DFT results

SevenNet-0 (machine-learned potential) gives a neutral Li vacancy in lithium fluoride (LiF) (I4/mmm, no. 139) ((001) biaxial strain ε = -1.6%, 32-atom cell, F-rich limit) a defect formation energy of -0.2 eV. DFT (r2SCAN) predicts that a substitutional Cl impurity at the F site (next to 1 Al) in weberite (Na2MgAlF7) (1 of 28 replaced) has a substitution energy of 2.6 eV. As measured, bulk CuNbO3 (C2/m) has a smallest direct gap of 2.09 eV (powder, diffuse reflectance). hybrid DFT (HSE06) gives the (010) face of CuNbO3 (copper niobium oxide) (P-1, no. 2) (thickness t = 13.5 Å) a calculated smallest direct gap of 2.326 eV. In the lab, undoped GaP0.5As0.5 (alloy, F-43m) shows a band gap of 2.05 eV. r2SCANh gives a substitutional Sn impurity at the P site (site 1 of 4) in ordered GaP0.5As0.5 (Pm, no. 6) (1 of 8 replaced) a calculated widest gap near the Fermi level of 0.600 eV and a calculated gap between filled and empty levels of 0.000 eV. DFT (PBEsol) predicts that a neutral Pt-on-Ti antisite (13-fold site) in Ti6PtGe2 (P-62m) (27-atom cell) has a density of states within about 0.4 eV of the Fermi level of 0.967 states/eV per atom. DFT (PBEsol) gives a neutral Pd vacancy (next to 4 Cu, 4 Pd and 4 Sn) in Pd4Cu3Sn2 (C2/m) (36-atom cell) a density of states within about 0.4 eV of the Fermi level of 0.350 states/eV per atom. DFT (PBEsol) predicts that Ag1 Au3 Ca2 Ge2 S4 Se4 (P2, no. 3) (remark: doubtful: it relaxed to a cell whose proportions differ from the given one's by over 8%) has a mean electron mass of 0.34 m_e. optPBE-vdW predicts that the (001) face of In2Te (indium telluride) (C2/m, no. 12) (thickness t = 18.5 Å) (remark: doubtful: it includes the strain energy of another functional's geometry) has a surface energy of 0.1 J/m2. r2SCAN+D3(BJ) predicts that a freestanding sheet of ordered Hf0.75Ti0.25Te2 (R-3m, no. 166) (3 monolayers) (remark: doubtful) has a density of states within about 0.2 eV of the Fermi level of 0.206 states/eV per atom. hybrid DFT (HSE06) predicts that the (100) face of Br1 Cl5 Cs2 Ge1 (I4mm, no. 107) (thickness t = 11.0 Å) has a mean distance to the nearest neighbour of 2.617 Å, a distance between the film's outermost nuclei of 10.67 Å and a shortest distance between two atoms of 2.276 Å. hybrid DFT (HSE06) gives the (311) face of Cu3Au-type NbIr3 (thickness t = 4.7 Å) (remark: doubtful: it includes the strain energy of another functional's geometry) a surface energy of 3.4 J/m2. DFT (r2SCAN) predicts that a substitutional Ru impurity at the Rh site in Sr2Rh2Ga3 intermetallic (C2/m, no. 12) (1 of 8 replaced) has a substitution energy of 1.1 eV.